Computed values

At the r2SCAN+rVV10 level, B2Te3 (space group #167) (remark: without LO-TO splitting) shows a highest Γ-point phonon frequency of 675 cm^-1.
According to revPBE+D3(BJ)-ATM, rock salt LaSb (space group #225) (+1% isotropic strain within the (001) plane) (remark: without LO-TO splitting) has a highest Γ-point phonon frequency of 132 cm^-1.
According to GGA-PBEsol, ZnMgO2 (space group #26) (ε_[100] = +3%, uniaxial) (remark: without LO-TO splitting) has a highest Γ-point phonon frequency of 544 cm^-1.
According to PW91, rock-salt KCl (space group Fm-3m) (at 8 GPa) (remark: without LO-TO splitting) has a highest Γ-point phonon frequency of 221 cm^-1. Experimentally, KCl (Fm-3m) at ambient pressure has a highest zone-centre phonon of 145.4 cm⁻¹.
At the GGA-PBEsol level, anhydrite (CaSO4) (space group #63) (-2.4% isotropic strain within the (001) plane) (remark: without LO-TO splitting) shows a highest Γ-point phonon frequency of 1124 cm^-1. Experiment gives unstrained CaSO4 (Cmcm) a highest zone-centre phonon of 1160 cm⁻¹ (Raman).
According to GGA-PBEsol, a two-dimensional (2D) nanosheet of Bi2Te3 (-0.5% in-plane biaxial strain) (remark: without LO-TO splitting) has a highest Γ-point phonon frequency of 149 cm^-1.
According to PET-OMat-S (machine-learned potential), AlSb (space group F-43m) (on the lattice of GaSb) (remark: without LO-TO splitting) has a highest Γ-point phonon frequency of 307 cm^-1. Experimentally, unstrained AlSb (F-43m) has a highest zone-centre phonon of 319 cm⁻¹ (infrared reststrahlen reflectivity).
At the GGA-PBEsol level, ZrO2 (space group #137) (ε_[100] = +1.6%, uniaxial) (remark: without LO-TO splitting) shows a highest Γ-point phonon frequency of 640 cm^-1. In the lab, unstrained ZrO2 (tetragonal, P42/nmc) shows a highest zone-centre phonon of 648 cm⁻¹ (powder, Raman spectroscopy).
At the MACE-MPA-0 (machine-learned potential) level, TiZrHf2S8 (space group #111) (remark: without LO-TO splitting) shows a highest Γ-point phonon frequency of 331 cm^-1.
At the WC level, a two-dimensional (2D) nanosheet of PbO (remark: without LO-TO splitting) shows a highest Γ-point phonon frequency of 481 cm^-1.
According to MACE-MPA-0 (machine-learned potential), LuSiGeNbO8 (space group #119) (remark: without LO-TO splitting) has a highest Γ-point phonon frequency of 984 cm^-1.
According to GGA-PBEsol, NaLiO (space group #129) (-2.4% isotropic strain within the (001) plane) (remark: without LO-TO splitting) has a highest Γ-point phonon frequency of 606 cm^-1.
According to EAM (force field), dhcp Al (applied [1-100]–[11-20] shear of +2.25%) (remark: without LO-TO splitting) has a highest Γ-point phonon frequency of 302 cm^-1.
At the GGA-PBE level, CdHgSTe (space group P3m1) (+1.6% biaxial strain in the (0001) plane, other dimensions held) (remark: without LO-TO splitting) shows a highest Γ-point phonon frequency of 233 cm^-1.
At the PET-OMat-S+D3(BJ) (machine-learned potential) level, Sn4ZrS10 (space group #164) (remark: without LO-TO splitting) shows a highest Γ-point phonon frequency of 360 cm^-1.
According to r²SCAN, Ge7Si (space group #156) (ε_[11-20] = -2.25%, uniaxial) (remark: without LO-TO splitting) has a highest Γ-point phonon frequency of 406 cm^-1.
At the SevenNet-l3i5 (machine-learned potential) level, CuAu-ordered AgInSe2 (space group P-4m2) (remark: without LO-TO splitting) shows a highest Γ-point phonon frequency of 186 cm^-1. Measurements on AgInSe2 (I-42d) find a highest zone-centre phonon of 219 cm⁻¹ (single crystal, polarised far-infrared reflectivity at room temperature).
At the PET-OMat-S (machine-learned potential) level, a sheet of Sb2SeTe2 (+3% biaxial strain in its plane) (remark: without LO-TO splitting) shows a highest Γ-point phonon frequency of 160 cm^-1.
According to PET-OMAD-S (machine-learned potential), delafossite InCuO2 ((11-20)-plane biaxial strain: +2.25%, cell clamped out of plane) (remark: without LO-TO splitting) has a highest Γ-point phonon frequency of 596 cm^-1. In experiments on unstrained InCuO2 (3-layer polytype, R-3m), the highest zone-centre phonon is 678 cm⁻¹ (powder, Raman).
At the GGA-PBE level, NiGeC (space group #216) (in the NiSiC lattice) (remark: without LO-TO splitting) shows a highest Γ-point phonon frequency of 320 cm^-1.
According to MACE-MPA-0 (machine-learned potential), ZrHfPb2O6 (space group #123) (remark: without LO-TO splitting) has a highest Γ-point phonon frequency of 740 cm^-1.
At the GGA-PBEsol level, a two-dimensional (2D) nanosheet of AlBSb2 (remark: without LO-TO splitting) shows a highest Γ-point phonon frequency of 675 cm^-1.
At the rev-vdW-DF2 level, BN (space group #187) (+2% isotropic strain within the (0001) plane) (remark: without LO-TO splitting) shows a highest Γ-point phonon frequency of 1242 cm^-1. Experimentally, unstrained BN (hexagonal, AA' stacking, P63/mmc) has a highest zone-centre phonon of 1367 cm⁻¹ (infrared spectroscopy).
At the GGA-PBEsol level, a two-dimensional (2D) nanosheet of BiSbSe3 (-1% in-plane biaxial strain) (remark: without LO-TO splitting) shows a highest Γ-point phonon frequency of 206 cm^-1.